Computed values

At the mBJ level, Ga1 In2 N3 (space group P3m1) shows a calculated electronic band gap of 0.87 eV.
According to r2SCAN, Se1 Sn3 Te2 (space group C2/m) ([010] axis strained uniaxially by +0.8%) has a calculated electronic band gap of 0.00 eV.
At the HSE06 level, ScGaN2 (space group P3m1) (on the lattice of InGaN2) shows a calculated electronic band gap of 2.95 eV.
According to revPBE, an ultrathin sheet of lead sulphide has a calculated electronic band gap of 1.70 eV.
According to HSE06@PBE, As2 O7 Sn2 (space group P2_1/c) has a calculated electronic band gap of 3.26 eV.
At the PBE level, SnO2 (space group Fd-3m) (remark: doubtful) shows a calculated electronic band gap of 1.38 eV. Experimentally, SnO2 (P42/mnm) has a band gap of 3.3 eV (powder, diffuse-reflectance absorption edge).
At the r2SCAN+rVV10 level, epsilon-tantalum mononitride (space group P-62m) ((10-10) biaxial strain, ε = +1.5%) shows a calculated electronic band gap of 0.00 eV. Measurements on unstrained TaN (ε, hexagonal, P-62m) find a band gap of 0 eV (a metal, no gap).
At the HSE03 level, an ultrathin sheet of Sc2 Se2 Te1 (isotropic in-plane strain of +1.5%) shows a calculated electronic band gap of 1.25 eV.
At the HSE06 level, Pb3SSe2 (space group P-3m1) shows a calculated electronic band gap of 0.89 eV.
At the GW (G0W0 from PBE) level, rhombohedral barium titanium oxide (space group R3m) shows a calculated electronic band gap of 3.91 eV. In the lab, BaTiO3 (tetragonal, P4mm) shows a band gap of 3.2 eV.
According to LDA, bismuth trisulfide (space group Pnma) ([010] axis strained uniaxially by +1%) has a calculated electronic band gap of 1.07 eV. In experiments on unstrained Bi2S3 (Pnma), the band gap is 1.3 eV (direct).
At the GLLB-SC level, Al2 As1 Ga3 P4 (space group Cm) shows a calculated electronic band gap of 2.47 eV.